* monoclinic PbWS$_{2}$Se$_{2}$ in P2/m: LDA (remark: doubtful) near-Fermi-level density of states (DOS, window half-width ≈ 0.2 eV) 0.358 states/eV per atom
* tetragonal RbYCdN$_{2}$ in P$\bar{4}$m2: LDA cell volume per atom 22.1 A^3/atom
* hexagonal ordered Si$_{0.5}$Ge$_{0.5}$ in P6$_{3}$/mmc: optB86b-vdW mean magnitude of the group velocity on the Fermi surface 11.66 10⁵ m/s
* trigonal CaCd$_{2}$As$_{2}$ in P$\bar{3}$m1, (0001) biaxial strain, ε = -1%: HSE06@PBE calculated electronic band gap 0.84 eV
* AuCuHgI4 in P222, on the lattice of AgCuHgI4: HSEsol calculated direct band gap 1.305 eV
* Cr3Ge in Pm-3n: PET-OMAD-S (machine-learned potential) cell volume per atom 11.6 A^3/atom
* orthorhombic RhIrO$_{4}$ in Cmmm, under an applied pressure of 16 GPa: PBE (remark: without LO-TO splitting) ω$_{max}$(Γ) 802 1/cm
* trigonal GeSSe in P$\bar{3}$m1, (0001) biaxial strain, ε = +1.5%: LDA cell volume per atom 20.5 A^3/atom
* SnGe in I-4m2, +2.4% uniaxial strain along [110]: revPBE calculated electronic band gap 0.00 eV
* YCrO3 in Pnma, +1.5% biaxial strain in the (001) plane: PBEsol (remark: not the ground state) largest local magnetic moment (spin contribution) 2.340 μ_B, total energy per atom referenced to zero strain 4.816 meV per atom, half-trace of the in-plane stress tensor (compression negative) 4.789 GPa [lab value: unstrained YCrO3 (orthorhombic perovskite, Pnma): ordered moment = 2.45 μB (for Cr, 12 K, neutron powder diffraction)]
* orthorhombic PbGe$_{3}$O$_{8}$ in Cmmm, at the lattice parameters of PbSn$_{3}$O$_{8}$: PBE mean NN distance 2.038 Å, average Ge-site bond length (6 nearest neighbors) 2.066 Å
* hexagonal CoCu$_{3}$ in P$\bar{6}$m2: EAM (force field) Hill-averaged shear modulus G$_{H}$ 51.13 GPa, VRH-averaged elastic modulus E 136.4 GPa, elastic stiffness coefficient c$_{11}$ 225.2 GPa, elastic stiffness coefficient c$_{12}$ 120.6 GPa, elastic stiffness coefficient c$_{13}$ 74.18 GPa, elastic stiffness coefficient c$_{33}$ 243.2 GPa
* orthorhombic Pt$_{3}$Li$_{3}$Sn$_{2}$ in Pmm2: PBE cell volume per atom 16.3 A^3/atom
* tetragonal ordered Ge$_{0.5}$Si$_{0.5}$O$_{2}$ in I$\bar{4}$, (001) biaxial strain, ε = +1.5%: LDA cell volume per atom 15.2 A^3/atom
* monoclinic ordered Ga$_{0.75}$Al$_{0.25}$As in Pm, [001]–[100] shear strain: +4.5%: HSE06 calculated electronic band gap 1.14 eV [lab value: Ga0.75Al0.25As (alloy, F-43m): band gap = 1.81 eV (film, 300 K, direct, reflectivity)]
* SiGe7 in P3m1: HSE03 calculated electronic band gap 0.56 eV
* SnHfS4, sheet: PBE valence band maximum below the vacuum level 6.52 eV
* Na2CaZrO4 in P1: MACE-MPA-0+D3(BJ) (machine-learned potential) Hill-averaged shear modulus G$_{H}$ 61.08 GPa, VRH-averaged elastic modulus E 149.5 GPa, highest Γ-point phonon frequency of the simulation cell 601.5 1/cm, total-energy difference E − E(ordered C2/m) 5.603 meV per atom
* Fe2SSe, sheet: PBE0 calculated electronic band gap 0.00 eV
* rhombohedral ordered Cd$_{0.5}$Hg$_{0.5}$Se$_{0.5}$Te$_{0.5}$ in R3m: PBEsol frequency of the lowest Γ-point optical mode (negative values denote imaginary frequencies) 24.78 1/cm
* trigonal ordered W$_{0.5}$Mo$_{0.5}$S$_{0.5}$Te$_{1.5}$ in P3m1, (0001) biaxial strain, ε = -1.2%: r2SCAN average electron effective mass 0.87 m_0
* rhombohedral Ni$_{2}$Ti$_{2}$As$_{3}$F$_{3}$ in R3: SCAN near-Fermi-level density of states (DOS, window half-width ≈ 0.2 eV) 0.658 states/eV per atom
* indium(I) chloride (InCl), two-dimensional structure, at the lattice parameters of InBr: LDA directional harmonic mean hole mass ⟨1/m$_{h}$*⟩⁻¹ 0.602 m_0
* trigonal HfSnS$_{3}$Se in P3m1, ε_[1$\bar{1}$00] = +1.2%, uniaxial: PBE (remark: doubtful) average electron effective mass 0.45 m_0
* cubic SrTiO3 in Pm-3m, +1.5% uniaxial strain along [001]: PBE cell volume per atom 12.3 A^3/atom [lab value: unstrained SrTiO3 (Pm-3m): volume = 11.91 Å³/atom (diffraction)]
* tetragonal Ru$_{4}$HfNbSi$_{4}$ in P4/mmm: PBEsol near-Fermi-level density of states (DOS, window half-width ≈ 0.2 eV) 0.646 states/eV per atom
* orthorhombic Cd$_{3}$PBi in Cmme, under an applied pressure of 1 GPa: PBEsol cell length a 7.597 Å, b lattice parameter 10.58 Å, unit cell dimension c 6.295 Å, ρ 7.579 g/cm^3, mean NN distance 2.680 Å, distance from bismuth to the closest atom in its first coordination shell 2.998 Å
* trigonal CaZn$_{2}$P$_{2}$ in P$\bar{3}$m1: TPSS (remark: doubtful: it includes the strain energy of another functional's geometry) enthalpy of formation -0.71 eV atom⁻¹
* cubic MnZn in Pm$\bar{3}$m: PBEsol cell length a 2.941 Å, ρ 7.858 g/cm^3, mean NN distance 2.547 Å [lab value: a = 3.07 Å (diffraction)]
* orthorhombic ferric arsenate (FeAsO$_{4}$) in Cmcm: PBE ρ 4.386 g/cm^3, mean NN distance 1.757 Å, cell length a 5.539 Å, b lattice parameter 8.254 Å, unit cell dimension c 6.451 Å, average As-site bond length (4 nearest neighbors) 1.728 Å [lab value: FeAsO4 (monoclinic, P21/c): density = 4.32 g/cm³ (single crystal, specific gravity)]
* rhombohedral Ta$_{3}$Co$_{8}$Al in R3m: PBEsol ρ 12.01 g/cm^3, mean NN distance 2.444 Å, cell length a 4.670 Å, unit cell dimension c 22.88 Å, average Co-site bond length (6 nearest neighbors) 2.335 Å
* SnO2 in P3121: LDA cell volume per atom 14.8 A^3/atom [lab value: SnO2 (P42/mnm): volume = 11.97 Å³/atom (diffraction)]